1. W₂AlGaS₈ (space group Cm), under +4.5% shear between [010] and [100]: DFT-PBEsol (remark: without LO-TO splitting) top optical phonon 438 cm-1
2. Y3Sc2GaN6 (space group C2/m): DFT-PBEsol (remark: without LO-TO splitting) top optical phonon 604 cm-1
3. Cu2ZnGeTe4 (space group I-42m), -4.5% uniaxial strain along [110]: MACE-MPA-0 (machine-learned potential) (remark: without LO-TO splitting) top optical phonon 204 cm-1
4. ordered In₀.₈Ga₀.₂N (space group R3m): DFT-r2SCAN (remark: without LO-TO splitting) top optical phonon 669 cm-1
5. wolframite-type scandium niobate, uniaxially strained by +2% along [001]: DFT-r2SCAN (remark: without LO-TO splitting) top optical phonon 817 cm-1
6. NaSc₂BiO₆ (space group R3), 4 GPa: revPBE0+SOC (remark: without LO-TO splitting) top optical phonon 678 cm-1
7. InSCl (space group P2₁/m): PET-OMat-S+D3(BJ) (machine-learned potential) (remark: doubtful: it relaxed to a cell whose proportions differ from the given one's by over 8%; without LO-TO splitting) top optical phonon 353 cm-1
8. PbO₂ (lead dioxide) (space group C2/m): DFT-PBEsol (remark: without LO-TO splitting) top optical phonon 608 cm-1; vs measured: PbO2 (P42/mnm): highest zone-centre phonon = 653 cm⁻¹ (Raman)
9. PdCoO₂ delafossite: DFT-HSE06 (remark: without LO-TO splitting) top optical phonon 754 cm-1; vs measured: highest zone-centre phonon = 730 cm⁻¹ (delafossite, single crystal)
10. InGa4P2As3 (space group R3m), at 4 GPa: PET-OMAD-S (machine-learned potential) (remark: without LO-TO splitting) top optical phonon 385 cm-1
11. Nb₂CSb MAX phase (space group P6₃/mmc): DFT-r2SCAN (remark: without LO-TO splitting) top optical phonon 585 cm-1
12. Sc4Zn3Al (space group R-3m): DFT-PBEsol (remark: without LO-TO splitting) top optical phonon 298 cm-1
13. Au3In (space group Pmmn), +1.5% biaxial strain in the (001) plane: DFT-PBEsol (remark: without LO-TO splitting) top optical phonon 150 cm-1
14. CsLuGaF₇ (space group Amm2): SevenNet-0 (machine-learned potential) (remark: without LO-TO splitting) top optical phonon 542 cm-1
15. Cs₂Y₂CaMgSe₆ (space group Amm2): DFT-r2SCAN (remark: without LO-TO splitting) top optical phonon 335 cm-1
16. Sc₂PBi (space group P6₃/mmc), (112̄0) biaxial strain, ε = +1%: DFT-PBEsol (remark: without LO-TO splitting) top optical phonon 344 cm-1
17. NbCrN (space group P4/nmm): MACE-MPA-0 (machine-learned potential) (remark: without LO-TO splitting) top optical phonon 525 cm-1
18. BaSrAg4 (space group Immm): DFT-HSE06 (remark: without LO-TO splitting) top optical phonon 131 cm-1
19. B₅PAs₂Sb₂ (space group Imm2): DFT-PBEsol (remark: without LO-TO splitting) top optical phonon 730 cm-1
20. Zr₃Cu₂AuAl₃ (space group P6̄2m): DFT-PBEsol (remark: without LO-TO splitting) top optical phonon 338 cm-1
21. Li2SOH2 (space group Pmn21): MACE-MPA-0+D3(BJ) (machine-learned potential) (remark: without LO-TO splitting) top optical phonon 3632 cm-1
22. La₄CuIn₃ (space group Pmm2), uniaxially strained by -0.5% along [010]: PET-OMat-S (machine-learned potential) (remark: without LO-TO splitting) top optical phonon 148 cm-1
23. MgScCu₄ (space group F4̄3m), under uniaxial strain of +2% in the [111] direction, other dimensions fixed: DFT-PBEsol (remark: without LO-TO splitting) top optical phonon 298 cm-1
24. Lu2PdAl6 (space group P-3m1): PET-MAD-S 1.6 (machine-learned potential) (remark: without LO-TO splitting) top optical phonon 342 cm-1